At the AM05 level, a (110) slab of SrCaN (#10) (slab thickness = 12.6 Å) shows a computed E_gap of 0.00 eV. According to PBEsol, an isolated sheet of WMoSe4 has a computed E_gap of 1.56 eV. At the PW91 level, a (110) slab of SnPbS2 (#123) (slab thickness = 11.8 Å) shows a computed E_gap of 1.06 eV. Experiment gives bulk SnPbS2 (Pnma) an optical gap of 1.05 eV. According to revPBE, a (010) slab of Na2MnCl4 (#55) (slab thickness = 6.0 Å) has a computed E_gap of 2.30 eV. At the LDA level, a (001) slab of orthorhombic NiGe (#62) (slab thickness = 11.5 Å) shows a computed E_gap of 0.00 eV. At the RPBE level, a (100) slab of FeNiB2 (#31) (slab thickness = 6.1 Å) (remark: doubtful) shows a computed E_gap of 0.00 eV. At the HSE06 level, Cd3ZnSSe3 (#8) shows a computed E_gap of 1.74 eV. At the r2SCAN level, a (010) slab of MgCdZn2O4 (#38) (slab thickness = 12.0 Å) shows a computed E_gap of 0.00 eV. At the r2SCAN level, a (11-20) slab of GeSi2 (#156) (H-capped slab of thickness 5.8 Å) shows a computed E_gap of 1.75 eV. According to PBE, a (100) slab of Ca6AuMg (#12) (slab thickness = 17.7 Å) has a computed E_gap of 0.00 eV. According to PBEsol, a (10-10) slab of w-BN (slab thickness = 13.2 Å) has a computed E_gap of 3.75 eV. As measured, bulk BN (hexagonal, P63/mmc) has a band gap of 6.0 eV (direct). At the PBE0@PBE level, an isolated sheet of SnZnS2 (#160) (4-layer stack) shows a computed E_gap of 1.57 eV. At the HSE03 level, a (001) slab of AlTaO4 (#12) (slab thickness = 12.3 Å) shows a computed E_gap of 5.26 eV. At the PBE+D3(BJ) level, an isolated sheet of BiInSe3 (#160) (2-layer stack) shows a computed E_gap of 0.83 eV. As measured, BiInSe3 (alloy, R-3m) has a band gap of 0.85 eV (film, optical). According to PBE, Na2Li2SeS3 (P3m1) has a computed E_gap of 0.86 eV. At the PBE level, a (100) slab of ZrSiO4 (#119) (slab thickness = 3.7 Å) shows a computed E_gap of 3.64 eV. When bulk ZrSiO4 (I41/amd) is measured, the band gap is 7.1 eV (estimate from synchrotron-excited luminescence spectra). At the B3LYP level, ScPb2BiO6 (#38) shows a computed E_gap of 1.06 eV. At the r2SCAN level, GaAlAs2 (#31) shows a computed E_gap of 1.73 eV. At the HSE03 level, a (11-20) slab of In3As2Sb (#156) (slab thickness = 4.4 Å) shows a computed E_gap of 1.79 eV. At the HSE06@PBE level, a (11-20) slab of PbSnSeTe (#160) (slab thickness = 8.9 Å) shows a computed E_gap of 1.25 eV. At the r2SCAN0 level, Si3GeC2O2S2 (#1) shows a computed E_gap of 4.34 eV. At the PBE0@PBE level, the (100) surface of Li2CN2 (I4/mmm) (3.7 Å film) shows a computed E_gap of 5.27 eV. At the PBE+D3(BJ) level, MnReS4 (#2) shows a computed E_gap of 0.66 eV. According to PBEsol, a (11-20) slab of CuPt-ordered InAlP2 (slab thickness = 8.0 Å) has a computed E_gap of 1.38 eV. In the lab, In0.5Al0.5P (zincblende random alloy, F-43m) shows a smallest direct gap of 2.6 eV (film, low-temperature optical absorption).